Q: What does AM05 give for Bi4P4TeS5 (P2/m)?
A: The near-Fermi-level density of states (DOS, window half-width ≈ 0.4 eV) is 0.348 states/eV per atom.

Q: What does PBE give for RhCo2Pt3 (P4/mmm)?
A: The cell volume per atom is 14.0 Å3/atom.

Task: estimate the MACE-MPA-0 (machine-learned potential) result for Ga4ScAl3O12 (P1).
Answer: G_VRH 77.57 GPa, E_Hill 200.3 GPa, highest Gamma-point phonon wavenumber of the calculated cell 733.6 1/cm, E_mix (ref. GaAlO3 and GaScO3, both Cm) -7.824 meV per atom, Poisson's ratio from the Hill-averaged bulk and shear moduli 0.291 and polycrystalline P-wave velocity 7.559 km/s

Q: What does PET-OMat-S+D3(BJ) (machine-learned potential) give for cubic HgTe (F-43m)?
A: The polycrystalline P-wave velocity is 2.840 km/s, the transverse acoustic velocity vT in polycrystalline form is 1.437 km/s and the ΘD (elastic) is 146.4 K.
Experimentally, it has a longitudinal speed of sound of 2.76 km/s (298 K) and a Debye temperature of 141 K (from elastic constants, from ultrasonic elastic constants).